First-principles data

formula	symmetry	case	theory	remark	result	measured
Zr3HfS8	Cmmm, #65	-	r2SCAN	-	theoretical density 4.849 g cm⁻³; mean nearest-neighbor separation 2.667 Å; cell length b 12.50 Å; average distance from the S site to its 4 nearest neighbors 2.703 Å	-
TiSiN2O	Cc, #9	-	PBEsol	-	theoretical density 2.823 g cm⁻³; mean nearest-neighbor separation 1.711 Å; lattice parameter a 9.552 Å; cell length b 5.807 Å; c 5.089 Å; ∠(a, c) of the conventional cell 90.11 °	-
TiHfCs4Cl12	R-3m, #166	P = 2 GPa	PET-OMat-S (machine-learned potential)	-	volume per atom 29.1 Å^3/atom	-
NbHfC2	Fd-3m, #227	-	LDA	doubtful: it includes the strain energy of another functional's geometry	heat of formation -0.84 eV per atom	-
wurtzite CdO	P6_3mc, #186	-	MACE-MPA-0 (machine-learned potential)	-	volume per atom 17.0 Å^3/atom	CdO (Fm-3m): volume 12.94 Å³/atom (diffraction)
SnGaV6	Pm-3, #200	without spin polarization	PBE	-	near-Fermi-level density of states (DOS, window half-width ≈ 0.2 eV) 1.772 states/eV per atom	-
WFe3Sb4	P2/m, #10	-	MACE-MPA-0 (machine-learned potential)	-	volume per atom 18.7 Å^3/atom	-
ZnHgSeTe	P3m1, #156	-	PET-MAD-S 1.6 (machine-learned potential)	without LO-TO splitting	maximum zone-center phonon frequency (no LO-TO splitting) 203 1/cm	-